At the DFT-r2SCAN level, Ca1 O3 Zr1(11-20) surface in #161 (slab thickness = 8.4 Å) shows a calculated minimum direct band gap of 4.247 eV. According to DFT-HSE06, a two-dimensional crystal of Ge1 I2 in #166 (layer count 3) has a calculated minimum direct band gap of 2.764 eV and a hole eff. mass (directional harmonic avg.) of 1.244 m₀. Experimentally, bulk Ge1 I2 (P-3m1) has a band gap of 2.59 eV (optical measurement). According to DFT-HSE06, the (11-20) surface of InGa2N2As in P3m1 (7.1 Å film) has a calculated minimum direct band gap of 1.194 eV. According to HSE12s, double perovskite La2ZnTiO6(010) surface (slab thickness = 5.6 Å) has a calculated minimum direct band gap of 4.797 eV. In experiments on bulk La2ZnTiO6 (P21/c), the band gap is 3.9 eV (powder, diffuse reflectance). According to HSE06+D3(BJ), ordered GaTe0.5Se0.5 in #12 has a calculated minimum direct band gap of 1.361 eV and a hole eff. mass (directional harmonic avg.) of 0.315 m₀. Experiment gives GaTe0.5Se0.5 (alloy, monoclinic, C2/m) a band gap of 1.8 eV (nanostructure, photoluminescence). At the LAK level, Cd1 Na1 S3 Sb1(110) surface in #15 (slab thickness = 8.5 Å) shows a calculated minimum direct band gap of 0.921 eV. According to HISS, the (110) surface of LiGaO2 in I-42d (4.7 Å film) has a calculated minimum direct band gap of 5.080 eV. Experiment gives bulk LiGaO2 (orthorhombic, Pna21) a band gap of 5.6 eV. According to DFT-HSE06, ordered Hg0.2Zn0.8Se0.2Te0.8 in #8 has a calculated minimum direct band gap of 1.323 eV. According to HISS+SOC, Ac2 Cs1 F7(100) surface in #65 (slab thickness = 15.5 Å) has a calculated minimum direct band gap of 8.096 eV. According to DFT-HSE06, ordered In0.25Ga0.75P0.25As0.75 in #1 has a calculated minimum direct band gap of 0.989 eV. At the DFT-HSE06 level, O8 Si1 Sr1 V2(10-10) surface in #147 (slab thickness = 9.2 Å) shows a calculated minimum direct band gap of 4.544 eV. According to DFT-r2SCAN, Al1 Ba1 F1 Si1(100) surface in #129 (slab thickness = 8.4 Å) has a calculated minimum direct band gap of 0.252 eV.